Calculated properties

[r²SCAN] HfSnSe4 (space group Cmmm), on the lattice of TiSnSe4: electronic density of states near the Fermi level (within about 0.2 eV) = 0.114 states/eV per atom
[PBEsol] GaAlN2 (space group R-3m), +1% biaxial strain in the (0001) plane: minimum optical phonon frequency ω_min at the Γ point (imaginary modes negative) = 186.7 cm^-1, mean clamped-ion dielectric constant = 6.439, long-wavelength refractive index n_∞ averaged over polarisation directions = 2.538, birefringence (n_e − n_o) = -0.008 [observed: Al0.5Ga0.5N (alloy, P63mc): electronic permittivity 4.4 (film, in the basal plane, infrared ellipsometry)]
[LDA] NaLiTaNbO₆ (space group R3), ε_biax = -1% in the (101̄0) plane: calculated E_g (direct) = 3.138 eV
[PBE] Ge₃C (space group P3m1), ε_biax = +0.8% in the (0001) plane: perpendicular strain ε_⊥ along the (0001) normal = -0.290 %
[PBE0] ordered Hf₀.₅Ti₀.₅O₂ (space group P4̄m2): calculated energy band gap = 4.58 eV [observed: Hf0.5Ti0.5O2 (orthorhombic, Pbcn): optical gap 3.42 eV (film, annealed, indirect allowed transition, XPS Hf:Ti 0.38:0.62, optical absorption)]
[PBE] B2 AlRh, at the lattice parameters of MnRh (remark: doubtful): average band velocity magnitude at E_F = 4.795 10⁵ m/s
[CHGNet 0.3.0 (machine-learned potential)] CsCl-type LaHg (space group Pm-3m), +1.5% biaxial strain in the (001) plane: minimum optical phonon frequency ω_min at the Γ point (imaginary modes negative) = 61.53 cm^-1
[PBEsol0] Ga₃Al₃As₂PSb₃ (space group P31m), P31m atomic arrangement with 33% mixed pairs (remark: doubtful: it includes the strain energy of another functional's geometry): E − E(P31m order, 67% unlike pairs) = 1.847 meV per atom
[LDA+SOC] Pt₃NiGeSi₃ (space group Pm): electronic density of states near the Fermi level (within about 0.2 eV) = 0.286 states/eV per atom
[PBE] aluminum nitride AlN: calculated energy band gap = 4.01 eV [observed: band gap 6.3 eV (2H wurtzite, direct)]
[PBEsol] Au2AlSn (space group P-6m2), -2.25% uniaxial strain along [0001]: unit cell dimension a = 4.132 Å, c lattice constant = 5.447 Å, crystal density = 11.13 g cm⁻³, avg. NN distance r_NN = 2.689 Å, shortest bond length from Sn to its first coordination sphere = 2.770 Å, maximum first-shell Sn–neighbour separation r_max = 2.770 Å
[revTPSS] zinc oxide ZnO, (0001) biaxial strain, ε_∥ = +1.5%, ε_⊥ = 0: calculated energy band gap = 0.68 eV [observed: unstrained ZnO (wurtzite, P63mc): band gap 3.37 eV (bulk)]
[HSEsol] CaPb₃Se₂S₂ (space group P4/mmm): calculated E_g (direct) = 0.441 eV
[HSE06] RbSn₂AsBr₂ (space group P6̄m2), [11̄00]–[112̄0] shear strain: +1.5% (remark: doubtful: the step to a band edge, which was taken from another method's bands, may not hold here): calculated energy band gap = 0.00 eV
[rSCAN] sodium scandium fluoride NaScF₄ (space group P6̄), ε_biax = +2% in the (112̄0) plane: calculated energy band gap = 6.53 eV
[PBEsol] iron nickel platinum boride Fe₂NiPtB₄ (space group Pm), ε_biax = -2% in the (001) plane: V/N = 8.3 Å3/atom
[LDA] indium scandium aluminum oxide In₂ScAlO₆ (space group Cm) (remark: doubtful): harmonic mean of the directional hole effective masses = 3.177 mₑ
[PBEsol] cesium silicide CsSi (space group Cmcm): V/N = 36.3 Å3/atom [observed: CsSi (P-43n): volume 38.53 Å³/atom (293 K, diffraction)]
[PBEsol] GaAlNSb (space group R3m): electronic density of states near the Fermi level (within about 0.2 eV) = 0.338 states/eV per atom
[PBEsol] lead calcium oxide PbCaO₂ (space group P6̄m2): crystal density = 7.530 g cm⁻³, avg. NN distance r_NN = 2.451 Å, unit cell dimension a = 3.415 Å, c lattice constant = 6.097 Å, mean distance d_avg of the 6 nearest atoms from the Pb site = 2.583 Å
[PBE] RhAl2 (space group P4/mmm): crystal density = 5.110 g cm⁻³, avg. NN distance r_NN = 2.552 Å, unit cell dimension a = 4.265 Å, c lattice constant = 2.803 Å, mean distance d_avg of the 10 nearest atoms from the Rh site = 2.602 Å
[revTPSS] InB₄Sb₅ (space group R3m) (remark: doubtful: it includes the strain energy of another functional's geometry): formation energy per atom = 0.40 eV per atom
[PBE] zinc-blende SiGe (space group F-43m): K_0 = 74 GPa
[vdW-DF-cx] tungsten tantalum sulfide WTaS₄ (space group P6̄m2), at the lattice parameters of WReS₄: electronic density of states near the Fermi level (within about 0.2 eV) = 0.386 states/eV per atom
[r²SCAN] magnesium zinc oxide Mg₅Zn₂O₇ (space group C2/m): average electron effective mass = 0.34 mₑ
[GFN1-xTB (tight binding)] Ge (space group Ia-3), at 1 GPa: V/N = 22.2 Å3/atom [observed: Ge (Fd-3m) at ambient pressure: volume 22.63 Å³/atom (diffraction)]
[PET-OMat-S (machine-learned potential)] barium iron selenide BaFe₂Se₃ (space group Cmcm): V/N = 24.0 Å3/atom [observed: BaFe2Se3 (Pnma): volume 25.21 Å³/atom (300 K, diffraction)]
[PBE0] calcium gallium arsenide Ca₅Ga₂As₆ (space group Pbam), (100) biaxial strain, ε_∥ = +2.4%, ε_⊥ = 0: calculated energy band gap = 1.45 eV
[HSE06@PBE] ordered W₀.₅Mo₀.₅S₂ (space group P6̄m2), +1% axial strain in the [112̄0] direction: calculated energy band gap = 1.39 eV [observed: unstrained W0.5Mo0.5S2 (alloy, P63/mmc): band gap 1.4 eV (photoluminescence at ambient conditions)]
[PBEsol] NbSiC₂ (space group P3m1), +2.4% axial strain in the [0001] direction: calculated energy band gap = 0.00 eV
[r²SCAN] molybdenum rhenium selenide MoReSe₄, ultrathin sheet, ε_biax = +1.5% in plane: electronic density of states near the Fermi level (within about 0.2 eV) = 0.463 states/eV per atom
[PBEsol] rock-salt YN (space group Fm-3m): K_0 = 172 GPa